Measurements on CuGaO2 (Pna21) find a band gap of 1.47 eV (powder, diffuse reflectance absorption edge). We ran DFT (r2SCAN) on CuGaO2 (Pna21) and found that its theoretical smallest direct gap is 0.301 eV. Experiment gives unstrained InSe (P63/mmc) a band gap of 1.34 eV (single crystal, 17 K, optical absorption edge). We ran PBE+D3(BJ) on beta-indium(II) selenide (+1% (0001) biaxial strain) and found that its theoretical smallest direct gap is 0.184 eV. We ran LDA (VWN) on InGa<sub>4</sub>P<sub>5</sub> (I-4m2, no. 119) and found that its theoretical smallest direct gap is 1.211 eV. When TaNbO5 (Pm) (at 12 GPa) is calculated with GW (G0W0@PBE), the theoretical smallest direct gap is 4.573 eV. When Cd<sub>2</sub>Zn<sub>6</sub>S<sub>5</sub>Se<sub>3</sub> (P3m1, no. 156) is calculated with HSE06@PBE, the theoretical smallest direct gap is 1.738 eV. When SnGeO<sub>4</sub> (Cmmm, no. 65) is calculated with GW (G0W0@PBEsol), the theoretical smallest direct gap is 2.673 eV. We ran GLLB-SC on GeSi2O6 (C2) (-2.4% biaxial strain in the (001) plane, other dimensions held) and found that its theoretical smallest direct gap is 8.276 eV. When CsPb0.5Sn0.5I3 (alloy, Pnma) is measured, the band gap is 1.34 eV (film, optical absorption). We ran HSE06@PBE on Cs<sub>2</sub>PbSnI<sub>6</sub> (P4/m, no. 83) and found that its theoretical smallest direct gap is 1.249 eV. In the lab, unstrained Cs2NaInCl6 (Fm-3m) shows an optical gap of 4.9 eV (powder, UV-vis absorption). We ran DFT-PBEsol on elpasolite cesium sodium indium chloride (-1.6% (001) biaxial strain) and found that its theoretical smallest direct gap is 3.109 eV. We ran hybrid DFT (HSE06) on zinc silicon nitride (P3m1, no. 156) (+2% strain along the [0001] axis, no transverse cell relaxation) and found that its theoretical smallest direct gap is 1.741 eV. When Cd<sub>2</sub>Cl<sub>3</sub>Br (P-6m2, no. 187) is calculated with HSE06+D4, the theoretical smallest direct gap is 2.400 eV. When YAl<sub>2</sub>InN<sub>4</sub> (I-4m2, no. 119) is calculated with DFT-PBEsol, the theoretical smallest direct gap is 1.126 eV.